When GeSi3 in P3m1, #156 is calculated with HSE06@PBE, the calculated band gap is 0.93 eV.
When BiTaTe4 (100) in Pmn2_1, #31 (thickness t = 7.7 Å) is calculated with GGA-PBEsol, the calculated band gap is 0.49 eV.
When Cs2AgBiBr6 in P4/mmm is calculated with HSE, the calculated band gap is 0.00 eV. In experiments on Cs2AgBiBr6 (cubic double perovskite, Fm-3m), the band gap is 2.3 eV (powder, UV-Vis absorption).
We ran DFT-LDA on ScInGaN3 (11-20) in P3m1, #156 (thickness t = 9.5 Å) (remark: doubtful: the gap is so narrow that the bands may be crossed or inverted) and found that its calculated band gap is 0.14 eV.
We ran r²SCAN on α-CTa2 (11-20) (thickness t = 6.2 Å) and found that its calculated band gap is 0.00 eV. Measurements on bulk CTa2 (P-3m1) find a band gap of 0 eV (a metal, no gap).
When YNbO4 (001) in P2/c, #13 (thickness t = 10.5 Å) is calculated with GGA-PBEsol, the calculated band gap is 3.48 eV. In the lab, bulk YNbO4 (C2/c) shows an optical gap of 4.1 eV (absorbance spectrum).
We ran HSE06@PBE on perovskite NaSbO3 (100) in Pnma, #62 (thickness t = 11.0 Å) and found that its calculated band gap is 2.49 eV. In the lab, bulk NaSbO3 (ilmenite, R-3) shows a band gap of 3.6 eV.
When CuPt-ordered InGaAs2 in R3m, #160 is calculated with HSE, the calculated band gap is 0.50 eV. Measurements on Ga0.5In0.5As (alloy) find a band gap of 0.8 eV (polycrystal, 100 K, direct, n = 5e16 to 2.5e18 cm-3, photoconductivity).
We ran GGA-PBE on HfSnSe2S2 in P1, #1 and found that its calculated band gap is 0.00 eV.
We ran PBE0 on Gd4O4SeS in P2/m, #10 and found that its calculated band gap is 4.29 eV.
We ran GGA-PBE on CrPAs (100) in C2/m, #12 (thickness t = 10.9 Å) (remark: doubtful) and found that its calculated band gap is 0.00 eV.
We ran HSE06+D3(BJ) on cubic antiperovskite Ca3NSb and found that its calculated band gap is 1.08 eV.